| crystal | space group | case | theory | calculated E<sub>g</sub> [eV] | measured |
|---|---|---|---|---|---|
| beta-magnesium molybdate | - | - | AM05 | 3.76 | optical gap 4.97 eV (the energy at which the edge's Urbach tails converge, from 100 to 500 K, by optical absorption, on a single crystal) |
| LaPO4 | P21/c | on the r2SCAN structure | CAM-B3LYP | 10.88 | optical gap 8.0 eV (host exciton creation energy near 10 K) |
| NbI5 | P-1 | - | HSE06+D3 | 1.19 | NbI5 (phase not stated): band gap 1.0 eV |
| matlockite-type strontium fluoride chloride | - | - | LAK | 6.62 | - |